First-principles data

| formula | space group | system | functional | remark | result | experiment |
|---|---|---|---|---|---|---|
| In2GaAlAs4 | I-4 | in the unit cell of In2GaAlP4 | HSE06 | - | theoretical smallest direct gap 1.949 eV | - |
| CsLiSe | P4/nmm | - | LDA (VWN) | - | hole mass (harmonic mean over directions) 0.912 m_e | - |
| Y2Rh3Zn | R-3m | - | PET-MAD-S 1.6 (machine-learned potential) | - | formation energy -0.81 eV per atom | - |
| Li2MgThTe4 | P2/m | - | PBEsol | - | bulk modulus 35 GPa | - |
| Hf2CrAuC | P4/mmm | at 4 GPa | r²SCAN+rVV10 | - | theoretical band gap 0.00 eV | - |
| α-SrSiO3 | C2/c | +1.6% (100) biaxial strain | PET-OMAD-S (machine-learned potential) | - | volume 15.1 Å³ per atom | unstrained SrSiO3 (C2/c): volume = 14.92 Å³/atom (293 K, diffraction) |
| CaZr2Pt3 | P4/mmm | - | OFR2 | - | theoretical band gap 0.00 eV | - |
| ordered Cd0.5Hg0.5S | P-4m2 | - | AM05 | - | volume 25.6 Å³ per atom | - |
| HfFeNiSi2 | I-4m2 | uniaxial strain ∥ [001]: -2.4%, transverse dimensions constant | N12-SX | - | density of states within about 0.2 eV of the Fermi level 0.254 states/eV per atom | - |
| HfZnIn2 | P4/mmm | - | r²SCAN+rVV10 | - | density of states within about 0.2 eV of the Fermi level 0.285 states/eV per atom | - |
| KRb3Ag4Se4 | I4mm | +3.6% shear, axes [001] and [110] | r2SCAN | - | lowest optical phonon at the zone centre (negative if imaginary) 29.75 cm⁻¹ | - |
| RbIrS2 | R-3m | - | PET-MAD-S 1.6 (machine-learned potential) | - | formation energy -0.85 eV per atom | - |
| SrTiPt2Al | I-4m2 | - | r2SCAN | - | formation energy -0.96 eV per atom | - |
| LaPtN | P42/mmc | - | r2SCAN | - | density of states within about 0.2 eV of the Fermi level 0.422 states/eV per atom; Drude plasma energy (mean over directions) 1.843 eV; Drude plasma energy (in the basal plane) 1.910 eV; Drude plasma energy (along c) 1.699 eV; resistivity times mean free path, ρλ (mean over directions) 45.08 10⁻¹⁶ Ω m²; resistivity times mean free path, ρλ (in the basal plane) 39.03 10⁻¹⁶ Ω m² | - |
| BSeCl | Amm2 | - | AFQMC | - | cohesive energy 3.861 eV/atom | - |
| Rb2Na2STe | P4mm | - | PBEsol | - | shear modulus (Hill average) 10.71 GPa; Young's modulus (Hill average) 27.26 GPa; elastic constant C11 37.23 GPa; elastic constant C12 6.83 GPa; elastic constant C13 15.10 GPa | - |
| antiperovskite La3InO | Pm-3m | +1.5% uniaxial strain along [110] | r²SCAN+D4 | - | volume 26.3 Å³ per atom | - |
| Zr2GeC | R3m | in the unit cell of Ti2GeC | HSE06 | - | density of states within about 0.2 eV of the Fermi level 0.298 states/eV per atom; mean Fermi velocity 6.730 10⁵ m/s | - |
| Zr3SnO | Pm-3m | - | HSE06 | - | volume 18.0 Å³ per atom | - |
| ScCu2Ga4 | R-3m | - | HSE12s | - | volume 16.2 Å³ per atom | - |
| TiMoNbIr | F-43m | - | SevenNet-0 (machine-learned potential) | without LO-TO splitting | highest zone-center phonon 184 cm⁻¹ | - |
| Cd2HgS2Te | Imm2 | +1.5% (010) biaxial strain | r2SCAN | - | lowest optical phonon at the zone centre (negative if imaginary) 27.63 cm⁻¹ | - |
| Pd4Zn3Al | I4/mmm | - | LDA | - | formation energy -0.68 eV per atom | - |
| MnSn | P213 | in the unit cell of MnGe | PBEsol | without LO-TO splitting | highest zone-center phonon 371 cm⁻¹ | - |